Simulation summary

InZn3GaSe6 (space group No. 160) was studied in BEEF-vdW (remark: without LO-TO splitting), where its highest zone-center phonon equals 246 cm-1.
Within DFT (PBEsol), CsKTe (space group No. 131) is found to have a lowest optical phonon at the zone centre (negative if imaginary) of 39.59 cm⁻¹, a mean electronic relative permittivity of 3.636 and a long-wavelength refractive index (mean over directions) of 1.907.
Within LAK, L12 Mn3Ge (space group No. 221) (uniaxial [001] strain of -2.4%) is found to have a magnetic moment of 2.92 μB/atom. Experiment gives unstrained Mn3Ge (D0_22, I4/mmm) a saturation moment per atom of 0.23 μB (298 K, composition Mn3.4Ge).
K2Mg2SbP (space group No. 99) ((1+1) SL) was studied in PET-OMAD-S (machine-learned potential), where its volume equals 27.8 Å³/atom.
layered perovskite Rb2MnF4 was studied in r2SCAN meta-GGA, where its magnetic moment equals 0.00 μB/atom.
Hg8S6TeSe (space group No. 6) was studied in HISS+SOC, where its volume equals 26.6 Å³/atom.
CaCdSi (space group P4/nmm) was studied in PET-OMAD-S (machine-learned potential), where its formation energy equals -0.36 eV/atom.
MgBeSe2 (space group I-42d) was studied in DFT (PBEsol), where its bulk modulus equals 61 GPa.
Within HSEsol+SOC, Na2PbHgCl6 (space group R3) is found to have a computed band gap of 3.15 eV.
hcp Co (+3% [1-100]/[0001] shear strain) was studied in DFT (PBEsol), where its magnetic moment equals 1.58 μB/atom. When unstrained Co (hcp, P63/mmc) is measured, the saturation moment per atom is 1.7 μB.
Within vdW-DF-cx, BaTiO3 (space group No. 148) is found to have a volume of 14.3 Å³/atom. In the lab, BaTiO3 (R3m) shows a volume of 12.84 Å³/atom (diffraction).
BaAgAuF6 (space group No. 5) was studied in r2SCAN+D3(BJ)-ATM (remark: doubtful), where its electron effective mass equals 2.64 m_e.